According to optB86b-vdW, tetragonal C2La has a cell volume per atom of 17 Å^3/atom. Experimentally, C2La (I4/mmm) has a volume of 16.95 Å³/atom (diffraction). According to PBEsol+U, on the crystal relaxed again in that, with a U of 3.9 eV on Mn, rutile F2Mn (remark: the highest of several in any direction) has a LO phonon frequency at Γ of 480 cm⁻¹. At the revPBE level, AlSb (F-43m) shows a longitudinal acoustic velocity (v_L) of 4.61 km s⁻¹, a transverse acoustic velocity of 2.68 km s⁻¹ and a characteristic Debye temperature Θ of 281 K. As measured, it has a longitudinal speed of sound of 4.85 km/s (298 K), a transverse speed of sound of 2.84 km/s and a Debye temperature of 292 K (zincblende, 300 K). According to optB86b-vdW, Reuss's bound, as under hydrostatic pressure, mcconnellite (CrCuO2) has a bulk modulus B_0 of 133 GPa. In the lab, it shows a bulk modulus of 156.7 GPa (powder, high-pressure X-ray diffraction).